First-principles data

With r2SCAN, we obtain for the tetragonal germanium dioxide(001) surface (5.8 Å film) an electron affinity of 5.42 eV.
Calculations on Si2CGe (space group P6_3mc) with PBEsol yield an a-axis length of 3.414 angstrom and a lattice parameter c of 11.85 angstrom.
With r2SCAN, we obtain for Hf2SSe3 (space group C2/m) (remark: doubtful) an average electron effective mass of 0.46 m₀.
Calculations on CuMnO2 (space group P-1) with WC yield a maximum local spin moment of 3.418 μB. In the lab, CuMnO2 (P-1) shows an ordered moment of 3.03 μB (triclinic low-temperature crednerite (C-1 setting), for Mn, 4 K, neutron powder diffraction).
With PBEsol, we obtain for InBP2 (space group R3m) a formation energy from the elements of 0.13 eV/atom.
With PBE, we obtain for the (110) surface of HfTiNi2Sn2 (space group Pmn21) (11.5 Å film) a mean nearest-neighbour distance of 2.542 angstrom, a z_max − z_min of the slab's atomic positions of 10.77 angstrom and a shortest interatomic distance of 2.421 angstrom.
With PBEsol, we obtain for a neutral interstitial Li atom (Li(i)) in indium phosphide (32-atom cell, P-rich) an E_form of 0.11 eV.
With PBEsol, we obtain for zirconium tetrachloride (space group P2/c) (remark: doubtful: it includes the strain energy of another functional's geometry) a formation energy from the elements of -1.90 eV/atom. Experimentally, it has a formation enthalpy of -980.5 kJ/mol, or -2.032 eV/atom (single crystal, 298 K).
With PBEsol, we obtain for As2STe2 (space group Cm) (remark: doubtful: the gap is so narrow that the bands may be crossed or inverted) a calculated band gap of 0.09 eV.
Calculations on the Ta2GeTe(010) surface (space group Imm2) (3.6 Å film) with PBEsol yield a mean nearest-neighbour distance of 2.601 angstrom, a z_max − z_min of the slab's atomic positions of 4.560 angstrom and a shortest interatomic distance of 2.507 angstrom.
Calculations on the HfZrMo2C4(010) surface (space group C2/m) (6.3 Å film) with PET-MAD-S 1.6 (machine-learned potential) yield a surface formation energy of 2.88 J m-2.
With MACE-MPA-0 (machine-learned potential), we obtain for the TaNbO5(010) surface (space group P2_1/m) (9.6 Å film) a surface formation energy of 0.70 J m-2.